CaSrN (space group R3m) by r2SCAN meta-GGA → heat of formation -0.77 eV atom⁻¹
Li2(NH3)CN2 (space group P1) by r2SCAN meta-GGA → optical dielectric constant 2.43
TeIBr (space group P2_1/m) by r²SCAN+D4 → heat of formation -0.17 eV atom⁻¹
Sn2MgLa2 (space group P4/mbm) by r2SCAN meta-GGA → r2SCAN square-wire resistivity ρ (w = 8 nm, T = 300 K) 86.1 μΩ-cm
Ru2LuSb (space group Fm-3m) by r2SCAN meta-GGA → heat of formation -0.54 eV atom⁻¹
Ba3AsN (space group Pnma) by HSE06 hybrid DFT → calculated smallest direct gap 1.10 eV
Zn2SeCl2 (space group C2) by r²SCAN+rVV10 → crystal density 3.82 g/cm³, E_hull (compound itself excluded from the hull) 13 meV per atom, E_coh 2.91 eV atom⁻¹
Pb5Sb2Te5 (space group P3m1) by r²SCAN+rVV10 → heat of formation -0.37 eV atom⁻¹
Al2Gd2CaO7 (space group I4/mmm) by r2SCAN meta-GGA → volume 11.0 Å³ per atom
LaSBr (space group P2_1/c) by r²SCAN+D4 → static k value 11.8
ScBiPbSe4 (space group P2/m) by HSE06 hybrid DFT → calculated band gap 0.59 eV
SnPtBaO4 (space group Pnma) by r2SCAN meta-GGA → volume 16.6 Å³ per atom
BiPd (space group P6_3/mmc) by DFT (PBEsol) → electrical resistivity of a square nanowire 8 nm wide at room temperature 22.7 μΩ-cm
Na2CdGeS4 (space group I-4) by r2SCAN meta-GGA → ε_elec from r2SCAN 4.23
PdCuH2 (space group R-3m) by r2SCAN meta-GGA → net magnetic moment μ 0.00 μ_B/atom
PSCl (space group Cmce) by r²SCAN+D4 → crystal density 1.90 g/cm³, E_hull (compound itself excluded from the hull) 50 meV per atom
Ba2PI (space group P-3m1) by r²SCAN+rVV10 → crystal density 4.54 g/cm³, E_hull (compound itself excluded from the hull) 39 meV per atom, E_coh 4.03 eV atom⁻¹ [experiment: Ba2PI (anti-α-NaFeO2 type, R-3m): density = 4.48 g/cm³]
CsCl-type RhMg by r2SCAN meta-GGA → r2SCAN square-wire resistivity ρ (w = 8 nm, T = 300 K) 12.3 μΩ-cm
Zn3Mg2Se5 (space group R3m) by DFT (PBE) → average energy of the polar LO modes 32 meV
SiO2 (space group I-42d) by r2SCAN meta-GGA → volume 14.9 Å³ per atom [experiment: SiO2 (P3221): volume = 12.54 Å³/atom (diffraction)]
Ca3Mg2Cu2As4 (space group P-3m1), temperature: 300 by Boltzmann equation in PET-MAD, on a structure that the potential relaxed and DFT didn't → average κL at room temperature (MLIP, BTE) 3.76 W m-1 K-1, lattice thermal conductivity along the most conductive direction at room temperature from the Boltzmann transport equation with a machine-learned potential 4.53 W m-1 K-1, lattice thermal conductivity along the least conductive direction at room temperature (BTE, machine-learned potential) 2.20 W m-1 K-1, ratio of largest to smallest principal lattice thermal conductivity at room temperature from the phonon Boltzmann equation with a machine-learnt potential 2.06, mean phonon thermal conductivity κph at room temperature for isotopically pure material (Boltzmann transport, machine-learned force field) 3.81 W m-1 K-1, mean relative phonon linewidth at room temperature (BTE, machine-learning potential) 1.3 %
stephanite (Ag5SbS4) by HSE06 hybrid DFT → net magnetic moment μ 0.00 μ_B/atom
Li2YIO6 (space group R-3) by r²SCAN, of the electrons alone, at long wavelengths → refractive index n 1.843, Δn 0.029
Ta2HS4 (space group P-6m2) by r²SCAN+rVV10 → volume 17.1 Å³ per atom